First-principles data

Crystal	Symmetry	Case	experiment	Theory	Mean atomic volume [A^3/atom]
V$_2$MoGe$_2$	P4/mbm	biaxial ε$_∥$ = -1%, (110) plane	-	PBEsol	14.0
InAlCl6	C2	-	-	r2SCAN+D3(BJ)	24.2
RuIrNi$_3$Al$_5$	P1	-	-	PBEsol	13.4
MgMnF$_6$	R$\bar{3}$	pressurized to 10 GPa	-	PBEsol	9.9
YbNi$_2$As$_2$	I4/mmm	biaxial ε$_∥$ = -1%, (100) plane	-	MS-B86bl	15.7
MoSi2-type Cr$_2$Al	-	+0.5% uniaxial deformation along [001]	-	LDA	11.9
Sc$_3$PtCu$_2$Al$_3$	P$\bar{6}$2m	-	-	r²SCAN	17.0
CaLa$_2$Se$_3$	P$\bar{3}$m1	-	-	PBEsol	26.7
C18H10Cl2N2O4	P21/c	at 4.5 GPa	C18H10Cl2N2O4 (P21/c) at ambient pressure: volume 10.73 Å³/atom (305 K, diffraction)	HSE06+D3(BJ)	8.6
La2MnIr2	C2/m	-	-	PET-OMat-S (machine-learned potential)	22.2
silicon ditelluride	I4/mcm	pressurized to 1.5 GPa	-	BEEF-vdW	26.2
RuBC	P21/m	-	-	r²SCAN	8.9
Ruddlesden-Popper barium orthostannate	I4/mmm	-	volume 16.17 Å³/atom (diffraction)	r²SCAN	16.4
HfTiIr$_4$Zn$_2$	I$\bar{4}$m2	biaxial ε$_∥$ = -0.8%, (001) plane	-	PBEsol	14.6
GdCuO$_2$	R$\bar{3}$m	-	-	r²SCAN	16.0
MgPdGa	I4mm	-	-	WC	16.0